Calculated properties

Ca3AlN3 (P4/mmm)
functional: LDA
remark: doubtful: it includes the strain energy of another functional's geometry
energy of formation: -1.03 eV per atom

MgCd3SeTeS2 (Amm2)
functional: GGA-PBEsol
mean electron mass: 0.10 electron masses

Au₃C (R3̄m)
functional: r²SCAN
density: 12.97 g/cm³
mean distance to the nearest neighbour: 2.129 Å
lattice constant a: 6.021 Å
lattice constant c: 7.377 Å
mean distance from the Au site to its 2 nearest neighbours: 2.129 Å

Sc₂HfZrN₂O₄ (C2)
functional: GGA-PBEsol
volume: 12.2 Å³ per atom

ZrTa (P4/nmm), constrained to the ZrMo lattice
functional: r²SCAN
resistivity times mean free path, ρλ (in the basal plane): 5.521 10⁻¹⁶ Ω m²
resistivity times mean free path, ρλ (along c): 10.53 10⁻¹⁶ Ω m²

Ru₂CuAl (P4/mmm)
functional: GGA-PBEsol
elastic Debye temperature: 482.1 K

CuIn₃P₂Te₂ (P4̄m2)
functional: GGA-PBEsol
volume: 27.4 Å³ per atom

Heusler NbCo₂Al (Fm3̄m)
functional: PBEsol+DMFT
largest lasting moment of a d shell in the paramagnet: 0.575 μB
largest instantaneous moment of a d shell: 1.709 μB
mass enhancement of the quasiparticles: 2.071

Ga2Al2As2PSb (P2)
functional: LDA
lowest optical phonon at the zone centre (negative if imaginary): 68.68 cm⁻¹

Ca₂ZnH₃O₃F₃ (Cm)
functional: TASK
remark: doubtful
hole mass (harmonic mean over directions): 5.687 m_e

Hg₄SSe₂Te (Pmm2)
functional: PBEsol+U
calculated band gap: 0.00 eV

In₂Ga₂As₃Sb (P3m1)
functional: BLYP
calculated band gap: 0.00 eV

NaRhSe2 (R3m)
functional: GGA-PBEsol
elastic constant C13: 37.53 GPa
elastic constant C33: 72.68 GPa
elastic constant C44: 13.28 GPa
Poisson's ratio (Hill average): 0.330
longitudinal speed of sound in a polycrystal: 3.942 km/s
transverse speed of sound in a polycrystal: 1.985 km/s

K₂LiYI₆ (R3)
functional: PET-MAD-S 1.6 (machine-learned potential)
bulk modulus: 14 GPa

TiSi₃C₄ (Amm2), +2.25% strain along [010], no Poisson relaxation
functional: WC
calculated band gap: 1.36 eV

YHBrI (P63mc), +2% uniaxial strain along [0001]
functional: HSE06+D3
volume: 25.3 Å³ per atom

Ti₃Zn₂Ga (Cmmm)
functional: HSE
energy of formation: -0.29 eV per atom

KGaAsH (P3m1)
functional: GGA-PBEsol
remark: doubtful
static permittivity: 11.8

Ge₂Si (P3̄m1), -0.75% (0001) biaxial strain
functional: Tersoff (force field)
volume: 21.5 Å³ per atom

TaNb₃C₂P₂ (P3m1)
functional: r²SCAN+SOC
energy of formation: -0.91 eV per atom

ScCuOS (R-3m)
functional: evGW0@r²SCAN
calculated smallest direct gap: 2.603 eV

Rb₄OCl₂ (I4/mmm)
functional: N12
remark: without LO-TO splitting
top optical phonon: 273 cm⁻¹

Cd₂ZnSe₃ (P3m1)
functional: PET-MAD-S 1.6 (machine-learned potential)
mean lattice thermal conductivity at 300 K: 5.139 W/(m K)
lattice thermal conductivity across the c axis at 300 K: 5.218 W/(m K)
lattice thermal conductivity along the c axis at 300 K: 4.981 W/(m K)
mean lattice thermal conductivity at 300 K with a single isotope of each element: 5.240 W/(m K)
experimental value: Cd2ZnSe3 (alloy, P63mc): thermal conductivity 2.449 W/(m K) (295 K, photopyroelectric diffusivity and effusivity)

Ga₄NAs₃ (Pmm2)
functional: PET-OMat-S (machine-learned potential)
volume: 20.2 Å³ per atom

In₃P₂Sb (Cm)
functional: r²SCAN
energy of formation: -0.28 eV per atom

AcSCl (F4̄3m), +0.5% (111) biaxial strain
functional: HSE12
volume: 29.1 Å³ per atom

gold (Au) (R3̄m)
functional: r²SCAN
transverse speed of sound in a polycrystal: 1.076 km/s
elastic Debye temperature: 140.1 K
experimental value: Au (phase not stated): transverse speed of sound 1200 m/s (from measured elastic properties), Debye temperature 165 K (low temperature limit)

K₂Ag₂ThS₄ (C2/m), -0.8% uniaxial strain parallel to [100]
functional: HSE
longest distance from Ag to its first shell of neighbours: 2.909 Å
mean transverse strain: 0.169 %

MgCdSnS₃ (P3m1)
functional: PET-OMat-S (machine-learned potential)
shear modulus (Hill average): 29.38 GPa
Young's modulus (Hill average): 76.42 GPa
elastic constant C11: 101.0 GPa
elastic constant C12: 42.67 GPa
elastic constant C13: 45.35 GPa
elastic constant C33: 107.2 GPa

NbAg (P4/nmm)
functional: HISS
calculated band gap: 0.00 eV

Tl2CdZnF6 (P4/mmm), +1.2% biaxial strain in the (001) plane
functional: r²SCAN
energy relative to the unstrained cell: 1.868 meV/atom
mean in-plane stress, positive in tension: 1.558 GPa

LaLu₃O₆ (Pmn2₁), +2% biaxial strain parallel to (100), zero out-of-plane strain
functional: GGA-PBEsol
mean in-plane stress, positive in tension: 6.243 GPa